In the lab, K2S (Fm-3m) at ambient pressure shows a volume of 33.65 Å³/atom (diffraction). PBEsol+D3(BJ) gives cubic K2S (Fm-3m, no. 225) (at 3 GPa) a volume per atom of 28.0 Å³/atom.

Experiment gives PbS (Fm-3m) a volume of 25.91 Å³/atom (150 K, diffraction). LAK predicts that galena (PbS) has a volume per atom of 28.1 Å³/atom.

GGA-PBEsol gives HgInO2 (P63/mmc) a volume per atom of 15.7 Å³/atom.

In the lab, Li2O (Fm-3m) shows a volume of 8.18 Å³/atom (diffraction). rigid-ion Morse (force field) gives α-Li2O a volume per atom of 8.2 Å³/atom.

Experimentally, unstrained ZrN (Fm-3m) has a volume of 11.99 Å³/atom (diffraction). GGA-PBEsol predicts that rock-salt ZrN (Fm-3m) (-3% biaxial strain in the (001) plane) has a volume per atom of 11.2 Å³/atom.

GGA-PBE gives cubic Ga4SbN3 (P-43m, no. 215) a volume per atom of 15.8 Å³/atom.

Measurements on unstrained ReB2 (P63/mmc) find a volume of 9.08 Å³/atom (diffraction). r²SCAN gives hexagonal ReB2 (+0.5% strain applied along the [0001] axis) a volume per atom of 9.1 Å³/atom.

Experimentally, GaAs (F-43m) has a volume of 22.59 Å³/atom (diffraction). r²SCAN gives zinc-blende GaAs (F-43m) a volume per atom of 22.9 Å³/atom.

DFT-LDA gives trigonal WNb2 (P-3m1, no. 164) a volume per atom of 16.5 Å³/atom.

PET-OMAD-S (machine-learned potential) gives ScAl3N4 (Pm-3m) a volume per atom of 9.2 Å³/atom.

Experiment gives Na2Te (Fm-3m) a volume of 32.42 Å³/atom (diffraction). PBEsol+D3(BJ) predicts that antifluorite Na2Te has a volume per atom of 29.7 Å³/atom.

SevenNet-0 (machine-learned potential) predicts that trigonal AgCuAl3 (P3m1, no. 156) has a volume per atom of 16.6 Å³/atom.

As measured, Mo2N (I41/amd) has a volume of 11.76 Å³/atom (diffraction). r²SCAN gives tetragonal Mo2N (P42/mnm, no. 136) a volume per atom of 12.4 Å³/atom.

When Sr (Fm-3m) is measured, the volume is 56.32 Å³/atom (diffraction). GGA-PBE gives Sr (Fm-3m) a volume per atom of 54.7 Å³/atom.

GGA-PBEsol predicts that trigonal GaScN2 (P3m1, no. 156) has a volume per atom of 12.8 Å³/atom.

PET-OMAD-S (machine-learned potential) predicts that monoclinic Na3Y2LuS6 (C2/m, no. 12) has a volume per atom of 21.8 Å³/atom.